Calculated properties

(Se5S3)(Br2)2 (Cm) was studied in r²SCAN+D4, where its calculated energy band gap equals 1.91 eV.
rhombohedral Cr4B9 (R3m, rhombohedral) was studied in DFT-PBE, where its calculated energy band gap equals 0.00 eV.
trigonal LiCdI3 (P3m1, trigonal) was studied in hybrid DFT (HSE06), where its calculated energy band gap equals 2.66 eV.
Ac2NiCoO6 (R-3) was studied in PBE+U, where its calculated energy band gap equals 0.54 eV.
As4Se2S2 (C2/c) was studied in hybrid DFT (HSE06), where its calculated energy band gap equals 2.20 eV.
monoclinic Sr3Mn2N4 (C2, monoclinic) was studied in r²SCAN+rVV10, where its calculated energy band gap equals 0.00 eV.
Dion–Jacobson phase CsSr2Nb3O10 was studied in hybrid DFT (HSE06), where its calculated energy band gap equals 2.89 eV.
rhombohedral Rb3Sb7 (R3m, rhombohedral) was studied in HSEsol, where its calculated energy band gap equals 1.59 eV.
K2CuNbSe4 (Fddd) was studied in hybrid DFT (HSE06), where its calculated energy band gap equals 2.51 eV.
Within DFT (r2SCAN), CrVO3 (R-3) is found to have a calculated energy band gap of 0.87 eV.
cubic Cs2KYI6 (Fm-3m, cubic) was studied in hybrid DFT (HSE06), where its calculated energy band gap equals 4.33 eV.
Within r²SCAN+rVV10, MnCl2·H2O (Pnma) is found to have a calculated energy band gap of 3.06 eV.
Within hybrid DFT (HSE06), monoclinic Hg2AuSe2F (C2/m, monoclinic) is found to have a calculated energy band gap of 3.12 eV.
Within hybrid DFT (HSE06), Sr2CaMoO6 (R3) is found to have a calculated energy band gap of 4.19 eV. When Sr2CaMoO6 (P21/c) is measured, the optical gap is 2.7 eV (at room temperature, from the onset of optical absorption).
Within G0W0 with spin-orbit coupling, monoclinic BiCdO2I (P2_1/m, monoclinic) is found to have a calculated energy band gap of 3.27 eV. When BiCdO2I (alloy, I4/mmm) is measured, the band gap is 2.52 eV (nanostructure, optical absorption edge).
rhombohedral KZn2(BO3)Br2 (R32, rhombohedral) was studied in DFT (r2SCAN), where its calculated energy band gap equals 4.30 eV. In the lab, it shows an optical gap of 6.01 eV (UV absorption edge).
Within hybrid DFT (HSE06), orthorhombic YCuS2 (P2_12_12_1, orthorhombic) is found to have a calculated energy band gap of 2.10 eV.
Within r²SCAN+U+rVV10, orthorhombic MoOBr2 (molybdenum oxydibromide) (Immm, orthorhombic) is found to have a calculated energy band gap of 0.00 eV.
Within r²SCAN+rVV10, tetragonal CoMnS2 (P-4m2, tetragonal) is found to have a calculated energy band gap of 0.00 eV.
Within DFT (r2SCAN), hexagonal CsZrCl3 (P-6m2, hexagonal) is found to have a calculated energy band gap of 0.21 eV.
Within HSE06 with spin-orbit coupling, tetragonal La3Ti2N5I2 (I4/mmm, tetragonal) is found to have a calculated energy band gap of 2.01 eV.
boehmite (aluminum oxyhydroxide) (Cmc2_1, orthorhombic) was studied in hybrid DFT (HSE06), where its calculated energy band gap equals 7.24 eV.
Within hybrid DFT (HSE06), hexagonal RbAgSe (P-6m2, hexagonal) is found to have a calculated energy band gap of 1.00 eV.
Within hybrid DFT (HSE06), tetragonal LiAuO (I4/mmm, tetragonal) is found to have a calculated energy band gap of 1.77 eV.
Within DD-RSH-CAM with spin-orbit coupling, orthorhombic K2AgH3 (Cmce, orthorhombic) is found to have a calculated energy band gap of 5.05 eV.
Within DFT (r2SCAN), orthorhombic Na5NiO4 (Pmmn, orthorhombic) is found to have a calculated energy band gap of 1.58 eV.
Within DFT (r2SCAN), cubic Mn2TaN4 (Fd-3m, cubic) is found to have a calculated energy band gap of 0.00 eV.
Within GW (G₀W₀@r²SCAN), cubic NaMgF3 (sodium magnesium fluoride) (P2_13, cubic) (start: r²SCAN) is found to have a calculated energy band gap of 11.61 eV.
tetragonal BaIr2Ge2 (I4/mmm, tetragonal) was studied in DFT (r2SCAN), where its calculated energy band gap equals 0.00 eV.
rhombohedral SmSI (R-3m, rhombohedral) was studied in hybrid DFT (HSE06) (remark: 4f levels left out), where its calculated energy band gap equals 3.24 eV.
rhombohedral TiNbO2 (R-3m, rhombohedral) was studied in DFT (r2SCAN), where its calculated energy band gap equals 0.00 eV.
Within hybrid DFT (HSE06), tetragonal LiCuGa2Se4 (I-4, tetragonal) is found to have a calculated energy band gap of 2.11 eV.